In experiments on MgCr2O4 (Fd-3m), the volume is 10.33 Å³/atom (diffraction). DFT (r2SCAN) predicts that spinel magnesium chromite has a volume of 10.3 Å³ per atom.
DFT (r2SCAN) gives Os<sub>2</sub>WC<sub>2</sub> [P6<sub>3</sub>/mmc, #194] a volume of 11.0 Å³ per atom.
DFT (r2SCAN) gives Zn<sub>2</sub>Mg<sub>2</sub>Ba<sub>2</sub>B<sub>3</sub>As<sub>4</sub>N<sub>3</sub> [P-1, #2] a volume of 19.6 Å³ per atom.
r2SCAN+rVV10 predicts that radium nitrate [Pnma, #62] has a volume of 14.8 Å³ per atom.
HSEsol gives Sn<sub>16</sub>Al<sub>31</sub>AgTe<sub>16</sub> [P2, #3] a volume of 29.5 Å³ per atom.
r2SCAN+rVV10 gives Ta<sub>3</sub>In<sub>2</sub>HS<sub>6</sub> [P-3c1, #165] a volume of 20.3 Å³ per atom.
hybrid DFT (HSE06) predicts that Hf<sub>2</sub>CdHgO<sub>6</sub> [R3, #146] has a volume of 13.4 Å³ per atom.
DFT (r2SCAN) gives Hf2In [P63/mmc] a volume of 22.6 Å³ per atom.
HSE06+D3 gives CsW6O16F5 [P1] a volume of 14.9 Å³ per atom.
DFT (r2SCAN) predicts that Mo<sub>4</sub>AlN<sub>6</sub> [P-31m, #162] has a volume of 10.0 Å³ per atom.
DFT (r2SCAN) predicts that RhSr [Pm-3m, #221] has a volume of 23.0 Å³ per atom.
hybrid DFT (HSE06) predicts that Mo<sub>2</sub>SnK<sub>2</sub>O<sub>8</sub> [R3m, #160] has a volume of 17.0 Å³ per atom.
r2SCAN+rVV10 gives Ir<sub>2</sub>Os [P-3m1, #164] a volume of 14.0 Å³ per atom.
r2SCAN+rVV10 predicts that Al<sub>12</sub>Ir<sub>2</sub>Ni<sub>9</sub>CoLa<sub>12</sub> [Pm, #6] has a volume of 19.9 Å³ per atom.
As measured, IrZr (Pm-3m) has a volume of 18.26 Å³/atom (diffraction). DFT (r2SCAN) predicts that IrZr [Pmma, #51] has a volume of 18.3 Å³ per atom.
DFT (r2SCAN) gives Ba3Nb4O13 [P4/mmm] a volume of 16.7 Å³ per atom.
hybrid DFT (HSE06) gives Ba<sub>12</sub>Sr<sub>4</sub>Ca<sub>7</sub>GeMo<sub>8</sub>O<sub>48</sub> [Cm, #8] a volume of 14.6 Å³ per atom.
DFT (r2SCAN) predicts that MgSe [P42/mnm] has a volume of 27.3 Å³ per atom.
DFT (r2SCAN) gives TiAs [P63/mmc] a volume of 17.3 Å³ per atom.
DFT (r2SCAN) gives TlBa<sub>7</sub>V<sub>16</sub>O<sub>64</sub>Se<sub>8</sub> [Pm, #6] a volume of 14.2 Å³ per atom.
hybrid DFT (HSE06) predicts that Ti<sub>8</sub>Al<sub>15</sub>SbO<sub>40</sub> [Pm, #6] has a volume of 10.4 Å³ per atom.
r2SCAN+rVV10 gives CaNaSb [F-43m, #216] a volume of 32.8 Å³ per atom.
r2SCAN+rVV10 gives AlZnPSe [P3m1, #156] a volume of 21.3 Å³ per atom.
DFT (r2SCAN) gives Ti2MnFe [Fm-3m] a volume of 14.1 Å³ per atom.